DFT results

According to PBEsol+DMFT at 600 K with a fixed double counting, paramagnetic, Mn3Ni2Al in P4/mmm (double counting: fixed, kelvin: 600) has an energy gap from paramagnetic DMFT of 0.0 eV, a largest long-lived local moment of the paramagnet along a single axis from dynamical mean-field theory of 3.5 Bohr magnetons and a largest equal-time local moment ⟨m_z²⟩^(1/2) from dynamical mean-field theory (DMFT) of 3.71 Bohr magnetons.
At the PBEsol+DMFT at 600 K with a fixed double counting, paramagnetic level, TiFeCoGe in F-43m (double counting: fixed, kelvin: 600) shows an energy gap from paramagnetic DMFT of 0.0 eV, a ratio of the DMFT effective mass to the band mass of 2.0, a coefficient of the T-linear electronic heat capacity per formula unit in DMFT of 29.1 mJ/(mol K²), a largest long-lived local moment of the paramagnet along a single axis from dynamical mean-field theory of 0.7 Bohr magnetons and a largest equal-time local moment ⟨m_z²⟩^(1/2) from dynamical mean-field theory (DMFT) of 1.76 Bohr magnetons.
At the PBEsol+DMFT at 600 K with a fixed double counting, paramagnetic level, LuHfFe4 in F-43m (double counting: fixed, kelvin: 600) shows an energy gap from paramagnetic DMFT of 0.0 eV, a ratio of the DMFT effective mass to the band mass of 2.4, a coefficient of the T-linear electronic heat capacity per formula unit in DMFT of 48.7 mJ/(mol K²), a largest long-lived local moment of the paramagnet along a single axis from dynamical mean-field theory of 1.1 Bohr magnetons and a largest equal-time local moment ⟨m_z²⟩^(1/2) from dynamical mean-field theory (DMFT) of 2.08 Bohr magnetons.
According to PBEsol+DMFT at 600 K with a fixed double counting, paramagnetic, NdFeNi3B in P6/mmm (double counting: fixed, kelvin: 600) (remark: 4f levels left out; 4f moments left out) has an energy gap from paramagnetic DMFT of 0.0 eV, a largest long-lived local moment of the paramagnet along a single axis from dynamical mean-field theory of 2.3 Bohr magnetons and a largest equal-time local moment ⟨m_z²⟩^(1/2) from dynamical mean-field theory (DMFT) of 2.58 Bohr magnetons.
According to PBEsol+DMFT at 600 K with a fixed double counting, paramagnetic, YTa4Fe8 in P6/mmm (double counting: fixed, kelvin: 600) has an energy gap from paramagnetic DMFT of 0.0 eV, a ratio of the DMFT effective mass to the band mass of 2.2, a coefficient of the T-linear electronic heat capacity per formula unit in DMFT of 162.6 mJ/(mol K²), a largest long-lived local moment of the paramagnet along a single axis from dynamical mean-field theory of 1.3 Bohr magnetons and a largest equal-time local moment ⟨m_z²⟩^(1/2) from dynamical mean-field theory (DMFT) of 2.18 Bohr magnetons.
According to PBEsol+DMFT at 600 K with a fixed double counting, paramagnetic, Pr2CoRuO6 in P21/c (double counting: fixed, kelvin: 600) (remark: 4f levels left out; 4f moments left out) has an energy gap from paramagnetic DMFT of 0.3 eV, a largest long-lived local moment of the paramagnet along a single axis from dynamical mean-field theory of 2.7 Bohr magnetons and a largest equal-time local moment ⟨m_z²⟩^(1/2) from dynamical mean-field theory (DMFT) of 2.78 Bohr magnetons.
According to PBEsol+DMFT at 600 K with a fixed double counting, paramagnetic, V4Sb2H in I4/mmm (double counting: fixed, kelvin: 600) has an energy gap from paramagnetic DMFT of 0.0 eV, a ratio of the DMFT effective mass to the band mass of 1.7, a coefficient of the T-linear electronic heat capacity per formula unit in DMFT of 20.5 mJ/(mol K²), a largest long-lived local moment of the paramagnet along a single axis from dynamical mean-field theory of 0.8 Bohr magnetons and a largest equal-time local moment ⟨m_z²⟩^(1/2) from dynamical mean-field theory (DMFT) of 2.12 Bohr magnetons.
According to PBEsol+DMFT at 600 K with a fixed double counting, paramagnetic, Ti2Mn2H in Imma (double counting: fixed, kelvin: 600) has an energy gap from paramagnetic DMFT of 0.0 eV, a ratio of the DMFT effective mass to the band mass of 1.6, a coefficient of the T-linear electronic heat capacity per formula unit in DMFT of 19.1 mJ/(mol K²), a largest long-lived local moment of the paramagnet along a single axis from dynamical mean-field theory of 0.8 Bohr magnetons and a largest equal-time local moment ⟨m_z²⟩^(1/2) from dynamical mean-field theory (DMFT) of 2.28 Bohr magnetons.
At the PBEsol+DMFT at 600 K with a fixed double counting, paramagnetic level, VMnFeAl in F-43m (double counting: fixed, kelvin: 600) shows an energy gap from paramagnetic DMFT of 0.0 eV, a ratio of the DMFT effective mass to the band mass of 2.0, a coefficient of the T-linear electronic heat capacity per formula unit in DMFT of 25.8 mJ/(mol K²), a largest long-lived local moment of the paramagnet along a single axis from dynamical mean-field theory of 1.2 Bohr magnetons and a largest equal-time local moment ⟨m_z²⟩^(1/2) from dynamical mean-field theory (DMFT) of 2.28 Bohr magnetons.
According to PBEsol+DMFT at 600 K, paramagnetic, CrF2 in P2_1/c (double counting: following, kelvin: 600) has an energy gap from paramagnetic DMFT of 3.7 eV, a largest long-lived local moment of the paramagnet along a single axis from dynamical mean-field theory of 3.9 Bohr magnetons and a largest equal-time local moment ⟨m_z²⟩^(1/2) from dynamical mean-field theory (DMFT) of 3.95 Bohr magnetons.
According to PBEsol+DMFT at 600 K, paramagnetic, KNaMn2O4 in Pmmn (double counting: following, kelvin: 600) has an energy gap from paramagnetic DMFT of 2.1 eV, a largest long-lived local moment of the paramagnet along a single axis from dynamical mean-field theory of 3.9 Bohr magnetons and a largest equal-time local moment ⟨m_z²⟩^(1/2) from dynamical mean-field theory (DMFT) of 3.99 Bohr magnetons.
At the PBEsol+DMFT at 1200 K with a fixed double counting, paramagnetic level, Co5NiPt2 in P4/mmm (double counting: fixed, kelvin: 1200) shows an energy gap from paramagnetic DMFT of 0.0 eV, a ratio of the DMFT effective mass to the band mass of 2.5, a coefficient of the T-linear electronic heat capacity per formula unit in DMFT of 142.0 mJ/(mol K²), a largest long-lived local moment of the paramagnet along a single axis from dynamical mean-field theory of 1.3 Bohr magnetons and a largest equal-time local moment ⟨m_z²⟩^(1/2) from dynamical mean-field theory (DMFT) of 1.78 Bohr magnetons.
According to PBEsol+DMFT at 600 K, paramagnetic, Sr2BiFeO6 in R32 (double counting: following, kelvin: 600) has an energy gap from paramagnetic DMFT of 0.0 eV, a largest long-lived local moment of the paramagnet along a single axis from dynamical mean-field theory of 4.5 Bohr magnetons and a largest equal-time local moment ⟨m_z²⟩^(1/2) from dynamical mean-field theory (DMFT) of 4.57 Bohr magnetons.
At the PBEsol+DMFT at 600 K with a fixed double counting, paramagnetic level, WFeAl4 in F222 (double counting: fixed, kelvin: 600) shows an energy gap from paramagnetic DMFT of 0.0 eV, a ratio of the DMFT effective mass to the band mass of 2.1, a coefficient of the T-linear electronic heat capacity per formula unit in DMFT of 54.1 mJ/(mol K²), a largest long-lived local moment of the paramagnet along a single axis from dynamical mean-field theory of 1.3 Bohr magnetons and a largest equal-time local moment ⟨m_z²⟩^(1/2) from dynamical mean-field theory (DMFT) of 2.05 Bohr magnetons.
At the PBEsol+DMFT at 600 K, paramagnetic level, RbRu2O5(OH) in Cm (double counting: following, kelvin: 600) shows an energy gap from paramagnetic DMFT of 0.0 eV, a largest long-lived local moment of the paramagnet along a single axis from dynamical mean-field theory of 0.8 Bohr magnetons and a largest equal-time local moment ⟨m_z²⟩^(1/2) from dynamical mean-field theory (DMFT) of 1.84 Bohr magnetons.
According to PBEsol+DMFT at 600 K, paramagnetic, SrVHO2 in P4/mmm (double counting: following, kelvin: 600) has an energy gap from paramagnetic DMFT of 0.0 eV, a ratio of the DMFT effective mass to the band mass of 5.4, a coefficient of the T-linear electronic heat capacity per formula unit in DMFT of 29.6 mJ/(mol K²), a largest long-lived local moment of the paramagnet along a single axis from dynamical mean-field theory of 1.8 Bohr magnetons and a largest equal-time local moment ⟨m_z²⟩^(1/2) from dynamical mean-field theory (DMFT) of 2.19 Bohr magnetons.
At the PBEsol+DMFT at 600 K with a fixed double counting, paramagnetic level, CrFe2Ge3 in Cmmm (double counting: fixed, kelvin: 600) shows an energy gap from paramagnetic DMFT of 0.0 eV, a ratio of the DMFT effective mass to the band mass of 3.2, a coefficient of the T-linear electronic heat capacity per formula unit in DMFT of 89.7 mJ/(mol K²), a DMFT local moment m_loc on long timescales of 1.3 Bohr magnetons and an equal-time local moment from DMFT of 2.32 Bohr magnetons.
At the PBEsol+DMFT at 600 K with a fixed double counting, paramagnetic level, Zr5Cr5P5H3 in Pmmn (double counting: fixed, kelvin: 600) shows an energy gap from paramagnetic DMFT of 0.0 eV, a ratio of the DMFT effective mass to the band mass of 2.2, a coefficient of the T-linear electronic heat capacity per formula unit in DMFT of 104.1 mJ/(mol K²), a largest long-lived local moment of the paramagnet along a single axis from dynamical mean-field theory of 1.3 Bohr magnetons and a largest equal-time local moment ⟨m_z²⟩^(1/2) from dynamical mean-field theory (DMFT) of 2.34 Bohr magnetons.
At the PBEsol+DMFT at 600 K, paramagnetic level, Ba2CrOsO6 in Fm-3m (double counting: following, kelvin: 600) shows an energy gap from paramagnetic DMFT of 0.0 eV, a largest long-lived local moment of the paramagnet along a single axis from dynamical mean-field theory of 2.5 Bohr magnetons and a largest equal-time local moment ⟨m_z²⟩^(1/2) from dynamical mean-field theory (DMFT) of 2.82 Bohr magnetons.
According to PBEsol+DMFT at 600 K with a fixed double counting, paramagnetic, Ti4TaMn2Si in I4/mcm (double counting: fixed, kelvin: 600) has an energy gap from paramagnetic DMFT of 0.0 eV, a ratio of the DMFT effective mass to the band mass of 1.6, a coefficient of the T-linear electronic heat capacity per formula unit in DMFT of 36.2 mJ/(mol K²), a largest long-lived local moment of the paramagnet along a single axis from dynamical mean-field theory of 1.1 Bohr magnetons and a largest equal-time local moment ⟨m_z²⟩^(1/2) from dynamical mean-field theory (DMFT) of 2.41 Bohr magnetons.
At the PBEsol+DMFT at 600 K with a fixed double counting, paramagnetic level, Mn2FeSi in F-43m (double counting: fixed, kelvin: 600) shows an energy gap from paramagnetic DMFT of 0.0 eV, a largest long-lived local moment of the paramagnet along a single axis from dynamical mean-field theory of 2.5 Bohr magnetons and a largest equal-time local moment ⟨m_z²⟩^(1/2) from dynamical mean-field theory (DMFT) of 2.90 Bohr magnetons.
According to PBEsol+DMFT at 600 K with a fixed double counting, paramagnetic, TiFeAs in Pnma (double counting: fixed, kelvin: 600) has an energy gap from paramagnetic DMFT of 0.0 eV, a ratio of the DMFT effective mass to the band mass of 1.4, a coefficient of the T-linear electronic heat capacity per formula unit in DMFT of 10.5 mJ/(mol K²), a largest long-lived local moment of the paramagnet along a single axis from dynamical mean-field theory of 0.4 Bohr magnetons and a largest equal-time local moment ⟨m_z²⟩^(1/2) from dynamical mean-field theory (DMFT) of 1.79 Bohr magnetons.
According to PBEsol+DMFT at 600 K, paramagnetic, CuF3 in R-3c (double counting: following, kelvin: 600) has an energy gap from paramagnetic DMFT of 3.9 eV, a largest long-lived local moment of the paramagnet along a single axis from dynamical mean-field theory of 1.8 Bohr magnetons and a largest equal-time local moment ⟨m_z²⟩^(1/2) from dynamical mean-field theory (DMFT) of 1.82 Bohr magnetons.
According to PBEsol+DMFT at 600 K, paramagnetic, FrFeSn2O6 in P-1 (double counting: following, kelvin: 600) has an energy gap from paramagnetic DMFT of 3.0 eV, a largest long-lived local moment of the paramagnet along a single axis from dynamical mean-field theory of 4.7 Bohr magnetons and a largest equal-time local moment ⟨m_z²⟩^(1/2) from dynamical mean-field theory (DMFT) of 4.76 Bohr magnetons.
Measurements on LaTiO3 (Pnma) find a band gap of 0.1 eV (300 K, optical conductivity). At the PBEsol+DMFT at 600 K, paramagnetic level, LaTiO3 in Imma (double counting: following, kelvin: 600) shows an energy gap from paramagnetic DMFT of 0.0 eV, a ratio of the DMFT effective mass to the band mass of 2.3, a coefficient of the T-linear electronic heat capacity per formula unit in DMFT of 15.1 mJ/(mol K²), a largest long-lived local moment of the paramagnet along a single axis from dynamical mean-field theory of 0.6 Bohr magnetons and a largest equal-time local moment ⟨m_z²⟩^(1/2) from dynamical mean-field theory (DMFT) of 1.34 Bohr magnetons.
According to PBEsol+DMFT at 600 K with J = 0.44 eV and a fixed double counting, paramagnetic, Y2Co9Ni6Cu2 in R-3m (j: 0.44, double counting: fixed, kelvin: 600) has an energy gap from paramagnetic DMFT of 0.0 eV, a ratio of the DMFT effective mass to the band mass of 1.7, a coefficient of the T-linear electronic heat capacity per formula unit in DMFT of 246.7 mJ/(mol K²), a largest long-lived local moment of the paramagnet along a single axis from dynamical mean-field theory of 0.5 Bohr magnetons and a largest equal-time local moment ⟨m_z²⟩^(1/2) from dynamical mean-field theory (DMFT) of 1.44 Bohr magnetons.
According to PBEsol+DMFT at 600 K with a fixed double counting, paramagnetic, LiMn3O4 in Immm (double counting: fixed, kelvin: 600) has an energy gap from paramagnetic DMFT of 0.0 eV, a largest long-lived local moment of the paramagnet along a single axis from dynamical mean-field theory of 4.5 Bohr magnetons and a largest equal-time local moment ⟨m_z²⟩^(1/2) from dynamical mean-field theory (DMFT) of 4.57 Bohr magnetons.
According to PBEsol+DMFT at 600 K with a fixed double counting, paramagnetic, Sr3RuN3 in P63/m (double counting: fixed, kelvin: 600) has an energy gap from paramagnetic DMFT of 0.0 eV, a largest long-lived local moment of the paramagnet along a single axis from dynamical mean-field theory of 0.9 Bohr magnetons and a largest equal-time local moment ⟨m_z²⟩^(1/2) from dynamical mean-field theory (DMFT) of 1.73 Bohr magnetons.
At the PBEsol+DMFT at 600 K with a fixed double counting, paramagnetic level, Cr3Si-type Ti3Hg shows an energy gap from paramagnetic DMFT of 0.0 eV, a ratio of the DMFT effective mass to the band mass of 1.2, a coefficient of the T-linear electronic heat capacity per formula unit in DMFT of 13.5 mJ/(mol K²), a largest equal-time local moment ⟨m_z²⟩^(1/2) from dynamical mean-field theory (DMFT) of 1.70 Bohr magnetons and a largest long-lived local moment of the paramagnet along a single axis from dynamical mean-field theory of 0.2 Bohr magnetons.
At the PBEsol+DMFT at 600 K, paramagnetic level, CaMoO3 in Pnma (double counting: following, kelvin: 600) shows an energy gap from paramagnetic DMFT of 0.0 eV, a ratio of the DMFT effective mass to the band mass of 3.0, a coefficient of the T-linear electronic heat capacity per formula unit in DMFT of 30.5 mJ/(mol K²), a largest long-lived local moment of the paramagnet along a single axis from dynamical mean-field theory of 1.6 Bohr magnetons and a largest equal-time local moment ⟨m_z²⟩^(1/2) from dynamical mean-field theory (DMFT) of 2.17 Bohr magnetons.
According to PBEsol+DMFT at 600 K with a fixed double counting, paramagnetic, MnCo in Pm-3m (double counting: fixed, kelvin: 600) has an energy gap from paramagnetic DMFT of 0.0 eV, a largest long-lived local moment of the paramagnet along a single axis from dynamical mean-field theory of 3.2 Bohr magnetons and a largest equal-time local moment ⟨m_z²⟩^(1/2) from dynamical mean-field theory (DMFT) of 3.46 Bohr magnetons.
At the PBEsol+DMFT at 600 K with U = 6 eV and a fixed double counting, paramagnetic level, Co2Ni2Zn in I4/mmm (u: 6.0, double counting: fixed, kelvin: 600) shows an energy gap from paramagnetic DMFT of 0.0 eV, a ratio of the DMFT effective mass to the band mass of 2.1, a coefficient of the T-linear electronic heat capacity per formula unit in DMFT of 61.1 mJ/(mol K²), a largest long-lived local moment of the paramagnet along a single axis from dynamical mean-field theory of 0.9 Bohr magnetons and a largest equal-time local moment ⟨m_z²⟩^(1/2) from dynamical mean-field theory (DMFT) of 1.66 Bohr magnetons.